Q: What does HSE06 give for TaRh2Al3 [P4mm] (on the lattice of TaAg2Al3) (remark: doubtful: a control may not isolate what it is meant to, or may not be quite as described)?
A: The mean density of states in a window of roughly ±0.2 eV centred on EF is 0.348 states/eV per atom.

Task: estimate the mBEEF result for ZnSe [Fm-3m] (+3% biaxial strain in the (001) plane).
Answer: mean density of states in a window of roughly ±0.2 eV centred on EF 0.287 states/eV per atom, mean Fermi speed 3.806 10⁵ m/s, energy relative to the unstrained structure 12.35 meV/atom and mean in-plane stress σ∥ (positive = tensile) 3.367 GPa

Q: What does PBEsol give for PdSe2F [C2221] (+3% uniaxial strain along [100])?
A: The mean density of states in a window of roughly ±0.2 eV centred on EF is 0.553 states/eV per atom, the energy relative to the unstrained structure is 1.846 meV/atom and the uniaxial stress σ (positive in tension) is 1.098 GPa.

Task: estimate the LDA result for orthorhombic intermetallic TiMoRu2 [No. 63].
Answer: mean density of states in a window of roughly ±0.2 eV centred on EF 0.910 states/eV per atom

Task: estimate the r2SCAN+SOC result for cubic titanium tin hydride (Ti3SnH) [No. 221].
Answer: mean density of states in a window of roughly ±0.2 eV centred on EF 1.030 states/eV per atom

Task: estimate the LAK result for Ta2W2Ag [I4/mmm] (remark: doubtful: it relaxed to a cell whose proportions differ from the given one's by over 8%).
Answer: mean density of states in a window of roughly ±0.2 eV centred on EF 0.888 states/eV per atom

Q: What does r2SCAN give for tetragonal intermetallic Ca4La4IrRu [No. 139] (-0.5% biaxial strain in the (001) plane)?
A: The mean density of states in a window of roughly ±0.2 eV centred on EF is 0.823 states/eV per atom, the energy relative to the unstrained structure is 0.537 meV/atom and the mean in-plane stress σ∥ (positive = tensile) is -0.440 GPa.

Q: What does r2SCAN give for tetragonal intermetallic ZrTa2W3 [No. 123] (on the lattice of ZrTa2Nb3)?
A: The mean density of states in a window of roughly ±0.2 eV centred on EF is 1.036 states/eV per atom, the polarization-averaged intraband plasma energy is 5.942 eV, the in-plane Drude plasma frequency is 6.732 eV, the ħω_p,c is 3.910 eV, the orientation-averaged ρλ product is 7.383 10⁻¹⁶ Ω m² and the in-plane ρλ product is 5.795 10⁻¹⁶ Ω m².

Q: What does HISS give for cubic intermetallic Mn3Pt [No. 221]?
A: The mean density of states in a window of roughly ±0.2 eV centred on EF is 0.271 states/eV per atom, the spin polarization near EF is -25.61 % and the max. atomic spin moment ms is 3.898 μB.
Experimentally, it has an ordered moment of 3 μB (for Mn, give or take 0.3, at 77 K, by neutron diffraction, on a powder).

Q: What does HSE06 give for rhombohedral intermetallic Zn2Al3 [No. 166]?
A: The mean density of states in a window of roughly ±0.2 eV centred on EF is 0.277 states/eV per atom.

Task: estimate the MS-B86bl result for orthorhombic intermetallic Sr2Ag2Al [No. 71].
Answer: mean density of states in a window of roughly ±0.2 eV centred on EF 0.481 states/eV per atom

Q: What does rVV10 give for monoclinic TaWSe3S [No. 6] (-0.75% biaxial strain in the (001) plane)?
A: The mean density of states in a window of roughly ±0.2 eV centred on EF is 0.554 states/eV per atom, the energy relative to the unstrained structure is 1.676 meV/atom and the mean in-plane stress σ∥ (positive = tensile) is -1.598 GPa.

Task: estimate the r2SCAN result for tetragonal intermetallic VAu [No. 123] (on the lattice of VPt).
Answer: mean density of states in a window of roughly ±0.2 eV centred on EF 1.151 states/eV per atom, mean Fermi speed 3.581 10⁵ m/s, polarization-averaged intraband plasma energy 5.950 eV, in-plane Drude plasma frequency 6.281 eV, ħω_p,c 5.225 eV and orientation-averaged ρλ product 6.111 10⁻¹⁶ Ω m²

Task: estimate the MS2 result for Ge3Sn5 [P-43m].
Answer: mean density of states in a window of roughly ±0.2 eV centred on EF 0.043 states/eV per atom

Q: What does PBEsol give for trigonal Lu3As2Bi [No. 164]?
A: The mean density of states in a window of roughly ±0.2 eV centred on EF is 0.253 states/eV per atom, the modulus of rigidity (Hill average) is 46.07 GPa, the Hill-averaged Young's modulus is 115.4 GPa, the C11 is 131.4 GPa, the C12 is 38.78 GPa and the C13 is 59.13 GPa.

Task: estimate the r2SCAN result for rhombohedral intermetallic Ba2Zn3 [No. 166].
Answer: mean density of states in a window of roughly ±0.2 eV centred on EF 1.086 states/eV per atom, polarization-averaged intraband plasma energy 3.044 eV, in-plane Drude plasma frequency 3.174 eV, ħω_p,c 2.765 eV, orientation-averaged ρλ product 20.38 10⁻¹⁶ Ω m² and in-plane ρλ product 18.42 10⁻¹⁶ Ω m²

Task: estimate the AM05 result for hexagonal intermetallic MoNi2 [No. 191].
Answer: mean density of states in a window of roughly ±0.2 eV centred on EF 0.851 states/eV per atom and mean Fermi speed 4.094 10⁵ m/s

Q: What does r2SCAN+SOC give for HgGe2Sn2Te5 [Imm2]?
A: The mean density of states in a window of roughly ±0.2 eV centred on EF is 0.281 states/eV per atom.

Task: estimate the WC result for orthorhombic intermetallic TaMoCuPt [No. 47].
Answer: mean density of states in a window of roughly ±0.2 eV centred on EF 0.927 states/eV per atom and mean Fermi speed 3.805 10⁵ m/s

Q: What does LDA give for Zr3N2 [R-3m] (on the lattice of Ti3N2)?
A: The mean density of states in a window of roughly ±0.2 eV centred on EF is 0.344 states/eV per atom.

Task: estimate the r2SCAN result for tetragonal VNb2CN2 [No. 139].
Answer: mean density of states in a window of roughly ±0.2 eV centred on EF 0.498 states/eV per atom, polarization-averaged intraband plasma energy 6.986 eV, in-plane Drude plasma frequency 8.458 eV, ħω_p,c 1.827 eV, orientation-averaged ρλ product 6.849 10⁻¹⁶ Ω m² and in-plane ρλ product 4.690 10⁻¹⁶ Ω m²

Task: estimate the r2SCAN+SOC result for tetragonal intermetallic MgAg2Zn [No. 123].
Answer: mean density of states in a window of roughly ±0.2 eV centred on EF 0.250 states/eV per atom

Task: estimate the HSE06+D3(BJ) result for Hf3S4Te2 [P3m1].
Answer: mean density of states in a window of roughly ±0.2 eV centred on EF 0.146 states/eV per atom, modulus of rigidity (Hill average) 29.35 GPa, Hill-averaged Young's modulus 70.98 GPa, C11 121.9 GPa, C12 20.44 GPa and C13 12.88 GPa

Task: estimate the PBEsol result for tetragonal silver gallium oxide (AgGaO2) [No. 122] (-1.2% uniaxial strain along [110]).
Answer: mean density of states in a window of roughly ±0.2 eV centred on EF 0.265 states/eV per atom, energy relative to the unstrained structure 0.475 meV/atom and uniaxial stress σ (positive in tension) -0.946 GPa

Q: What does vdW-DF-C09 give for monoclinic La2AgAuIn2Ga4 [No. 5] (-1.6% biaxial strain in the (001) plane)?
A: The mean density of states in a window of roughly ±0.2 eV centred on EF is 0.321 states/eV per atom.

Task: estimate the r2SCAN+SOC result for SrNi2Ge2 [I4/mmm].
Answer: mean density of states in a window of roughly ±0.2 eV centred on EF 0.588 states/eV per atom

Task: estimate the PBEsol result for orthorhombic intermetallic Ni5Ag3 [No. 65].
Answer: mean density of states in a window of roughly ±0.2 eV centred on EF 1.338 states/eV per atom, spin polarization near EF -67.16 %, modulus of rigidity (Hill average) 63.07 GPa, Hill-averaged Young's modulus 168.9 GPa, max. atomic spin moment ms 0.508 μB and isotropic Poisson ratio (VRH) 0.339

Task: estimate the AM05 result for tetragonal intermetallic NbPt3 [No. 123].
Answer: mean density of states in a window of roughly ±0.2 eV centred on EF 0.803 states/eV per atom and mean Fermi speed 5.403 10⁵ m/s

Task: estimate the HSE06 result for tetragonal intermetallic IrNi [No. 123] (on the lattice of IrRh).
Answer: mean density of states in a window of roughly ±0.2 eV centred on EF 0.647 states/eV per atom, spin polarization near EF -46.22 % and max. atomic spin moment ms 1.190 μB

Task: estimate the r2SCAN result for ScAuAg [I4mm] (+2% uniaxial strain along [110]).
Answer: mean density of states in a window of roughly ±0.2 eV centred on EF 0.357 states/eV per atom, mean Fermi speed 5.705 10⁵ m/s, energy relative to the unstrained structure 3.883 meV/atom and uniaxial stress σ (positive in tension) 3.433 GPa

Q: What does mTASK give for trigonal intermetallic TiHg2Cu3 [No. 164]?
A: The mean density of states in a window of roughly ±0.2 eV centred on EF is 0.504 states/eV per atom.

Q: What does r2SCAN+rVV10 give for Ni2In-type Mg2Si?
A: The mean density of states in a window of roughly ±0.2 eV centred on EF is 0.374 states/eV per atom.